Computed values

formula; symmetry; system; functional; remark; result; expt.
orthorhombic ordered In0.5Ga0.5Sb; C222; -; PET-OMat-S (machine-learned potential); -; "Hill shear modulus 16.07 GPa; Hill Young's modulus EH 43.32 GPa; isotropic Poisson ratio (VRH) 0.348; aggregate compressional wave velocity VP 3.192 km s⁻¹; transverse acoustic velocity vT in polycrystalline form 1.541 km s⁻¹; Debye temperature (elastic) 173.5 K"; -
ZnTe; P6422; -; PET-MAD-S 1.6 (machine-learned potential); -; "Hill shear modulus 30.53 GPa; Hill Young's modulus EH 76.97 GPa; isotropic Poisson ratio (VRH) 0.261; aggregate compressional wave velocity VP 3.909 km s⁻¹; transverse acoustic velocity vT in polycrystalline form 2.224 km s⁻¹; Debye temperature (elastic) 248.6 K"; "ZnTe (F-43m): shear modulus = 23.4 GPa, Young's modulus = 60 GPa (polycrystal, 298 K), Poisson's ratio = 0.31, longitudinal speed of sound = 3.8 km/s (298 K); ZnTe (zincblende, F-43m): Debye temperature = 223 K (from elastic constants, low-temperature limit)"
hexagonal Al2NiAg; P-6m2; -; EAM (force field); doubtful: it relaxed to a cell whose proportions differ from the given one's by over 8%; "Hill shear modulus 32.34 GPa; Hill Young's modulus EH 87.84 GPa; C11 163.6 GPa; C12 92.37 GPa; C13 69.73 GPa; C33 144.1 GPa"; -
InGa2Sb3; P3m1; -; DFT (LDA); doubtful; "Hill shear modulus 26.89 GPa; Hill Young's modulus EH 68.75 GPa; C11 88.91 GPa; C12 35.36 GPa; C13 28.50 GPa; C33 102.6 GPa"; -
cubic TiSrO3; -; -; PET-OMAD-S (machine-learned potential); -; "Hill shear modulus 112.2 GPa; Hill Young's modulus EH 277.1 GPa; C11 328.2 GPa; C12 96.87 GPa; C44 110.0 GPa"; shear modulus = 117 GPa (perovskite, isotropic aggregate value), Young's modulus = 285 GPa, C11 = 318.1 GPa (single crystal, 293 K, ultrasonic), C12 = 105 GPa (cubic), C44 = 121.5 GPa (single crystal, 300 K)
monoclinic MgBaF2Cl2; Cm; -; PET-MAD-S 1.6 (machine-learned potential); -; "Hill shear modulus 14.10 GPa; Hill Young's modulus EH 38.05 GPa; isotropic Poisson ratio (VRH) 0.349; aggregate compressional wave velocity VP 4.150 km s⁻¹; transverse acoustic velocity vT in polycrystalline form 1.998 km s⁻¹; Debye temperature (elastic) 241.7 K"; -
trigonal Cu3Co5Fe2; P3m1; -; EAM (force field); -; "Hill shear modulus 52.53 GPa; Hill Young's modulus EH 141.4 GPa; C11 227.0 GPa; C12 143.3 GPa; C13 86.85 GPa; C33 293.4 GPa"; -
trigonal ordered In0.5Al0.5Sb; P3m1; -; DFT-PBEsol; -; "Hill shear modulus 24.05 GPa; Hill Young's modulus EH 61.79 GPa; C11 82.90 GPa; C12 33.48 GPa; C13 24.96 GPa"; -
B1 HfN; -; -; SevenNet-0 (machine-learned potential); -; "Hill shear modulus 93.22 GPa; Hill Young's modulus EH 251.8 GPa; C11 490.0 GPa; C12 175.7 GPa; C44 64.78 GPa; isotropic Poisson ratio (VRH) 0.350"; shear modulus = 141 GPa (isotropic average), Young's modulus = 420 GPa (ceramic, 298 K, stoichiometric, porosity unknown), C11 = 679 GPa (rock salt), C12 = 119 GPa (rock salt), C44 = 150 GPa (295 K, neutron scattering), Poisson's ratio = 0.25 (cubic)
rhombohedral PdCo3Si4; R3; -; GFN1-xTB (tight binding); -; "Hill shear modulus 54.79 GPa; Hill Young's modulus EH 147.8 GPa; C11 243.0 GPa; C12 135.8 GPa; C13 126.0 GPa; C33 210.4 GPa"; -
Fe2CoNi; P4/mmm; -; EAM (force field); doubtful: it relaxed to a cell whose proportions differ from the given one's by over 8%; "Hill shear modulus 54.44 GPa; Hill Young's modulus EH 146.2 GPa; C11 177.0 GPa; C12 145.3 GPa; C13 144.6 GPa; C33 175.8 GPa"; -
hexagonal close-packed Al; -; -; SevenNet-0 (machine-learned potential); -; "Hill shear modulus 22.00 GPa; Hill Young's modulus EH 60.28 GPa; C11 112.4 GPa; C12 64.76 GPa; C13 62.29 GPa; C33 94.77 GPa"; Al (Fm-3m): shear modulus = 25 GPa, Young's modulus = 70 GPa (thin rod)
WMoO6; P6/mmm; -; PET-OMat-S (machine-learned potential); -; "Hill shear modulus 105.8 GPa; Hill Young's modulus EH 260.6 GPa; C11 345.6 GPa; C12 80.43 GPa; C13 26.52 GPa; C33 502.4 GPa"; -
trigonal PtCoFe; P3m1; -; MACE-MPA-0 (machine-learned potential); -; "Hill shear modulus 75.78 GPa; Hill Young's modulus EH 200.6 GPa; C11 330.3 GPa; C12 137.9 GPa; C13 119.1 GPa; C33 297.7 GPa"; -
monoclinic NbTa5N3; Cm; -; MACE-MPA-0 (machine-learned potential); -; "Hill shear modulus 104.2 GPa; Hill Young's modulus EH 280.0 GPa; isotropic Poisson ratio (VRH) 0.344; aggregate compressional wave velocity VP 5.570 km s⁻¹; transverse acoustic velocity vT in polycrystalline form 2.718 km s⁻¹; Debye temperature (elastic) 380.8 K"; -
hexagonal HgNaSb; P63/mmc; -; DFT-PBEsol; doubtful; "Hill shear modulus 13.14 GPa; Hill Young's modulus EH 33.98 GPa; C11 92.39 GPa; C12 48.03 GPa; C13 8.88 GPa; C33 19.03 GPa"; -
hexagonal K3Sb; -; -; DFT-PBE; -; "Hill shear modulus 6.24 GPa; Hill Young's modulus EH 15.94 GPa; C11 22.45 GPa; C12 10.39 GPa; C13 3.70 GPa"; -
hexagonal Sn3WTe8; P-6m2; cell parameters taken from WMo3Te8; rVV10; doubtful: differences from other cells or methods may come from unequal k-meshes, smearings or other settings; "Hill shear modulus 10.62 GPa; Hill Young's modulus EH 30.27 GPa; C11 72.92 GPa; C12 62.35 GPa; C13 59.63 GPa; C33 112.5 GPa"; -
tetragonal ordered Sc0.5Ga0.5N; P4/mmm; -; DFT (r2SCAN); -; "Hill shear modulus 149.9 GPa; Hill Young's modulus EH 364.4 GPa; C11 446.7 GPa; C12 59.70 GPa; C13 139.6 GPa; C33 353.8 GPa"; -
hexagonal InTe; P63/mmc; -; PBE+D3(BJ); -; "Hill shear modulus 13.02 GPa; Hill Young's modulus EH 32.88 GPa; C11 50.64 GPa; C12 16.33 GPa; C13 10.62 GPa"; -
trigonal NiFe5Te6; P-3m1; -; PET-OMat-S (machine-learned potential); -; "Hill shear modulus 35.80 GPa; Hill Young's modulus EH 79.98 GPa; C11 83.49 GPa; C12 3.13 GPa; C13 12.82 GPa; C33 90.14 GPa"; -
cubic Zr2SrBaO6; Fm-3m; -; DFT-PBEsol; -; "Hill shear modulus 97.03 GPa; Hill Young's modulus EH 243.1 GPa; C11 332.2 GPa; C12 79.63 GPa; C44 81.26 GPa"; -
rhombohedral In2As2AlP5; R3m; -; PET-OMat-S (machine-learned potential); -; "Hill shear modulus 20.17 GPa; Hill Young's modulus EH 53.90 GPa; isotropic Poisson ratio (VRH) 0.336; aggregate compressional wave velocity VP 4.567 km s⁻¹; transverse acoustic velocity vT in polycrystalline form 2.269 km s⁻¹; Debye temperature (elastic) 263.6 K"; -
cubic LaScO3; -; -; DFT-PBEsol; -; "Hill shear modulus 96.36 GPa; Hill Young's modulus EH 243.5 GPa; C11 356.1 GPa; C12 79.09 GPa; C44 75.31 GPa"; -
trigonal Zn2HgCd3Te6; P3m1; -; PET-MAD-S 1.6 (machine-learned potential); -; "Hill shear modulus 13.48 GPa; Hill Young's modulus EH 36.39 GPa; C11 58.69 GPa; C12 31.42 GPa; C13 26.95 GPa; C33 76.98 GPa"; -
TiSn3S4Te4; C2/m; -; MACE-MPA-0 (machine-learned potential); -; "Hill shear modulus 11.82 GPa; Hill Young's modulus EH 30.85 GPa; isotropic Poisson ratio (VRH) 0.305; aggregate compressional wave velocity VP 2.884 km s⁻¹; transverse acoustic velocity vT in polycrystalline form 1.527 km s⁻¹; Debye temperature (elastic) 166.4 K"; -
Hg6S2Se3Te; P3m1; -; Stillinger-Weber (force field); -; "Hill shear modulus 18.27 GPa; Hill Young's modulus EH 49.22 GPa; C11 77.11 GPa; C12 42.08 GPa; C13 39.38 GPa; C33 85.88 GPa"; -
tetragonal SnPbBa2O6; P4/mmm; -; MACE-MPA-0 (machine-learned potential); -; "Hill shear modulus 65.27 GPa; Hill Young's modulus EH 164.3 GPa; C11 214.6 GPa; C12 66.40 GPa; C13 61.43 GPa; C33 212.1 GPa"; -
trigonal ordered WS0.5Se1.5; P-3m1; -; GFN1-xTB (tight binding); -; "Hill shear modulus 39.31 GPa; Hill Young's modulus EH 95.83 GPa; C11 187.9 GPa; C12 25.98 GPa; C13 11.59 GPa"; -
monoclinic Co2PtPdO4; C2/m; -; PET-OMAD-S (machine-learned potential); -; "Hill shear modulus 94.63 GPa; Hill Young's modulus EH 250.9 GPa"; -
trigonal Al6AgCo3Ir2; P-3m1; -; PET-OMat-S (machine-learned potential); -; "Hill shear modulus 55.51 GPa; Hill Young's modulus EH 149.9 GPa; C11 282.2 GPa; C12 127.9 GPa; C13 102.8 GPa; C33 274.7 GPa"; -
AlB3N3P; Cm; -; MACE-MPA-0+D3(BJ) (machine-learned potential); -; "Hill shear modulus 45.95 GPa; Hill Young's modulus EH 118.3 GPa; isotropic Poisson ratio (VRH) 0.287"; -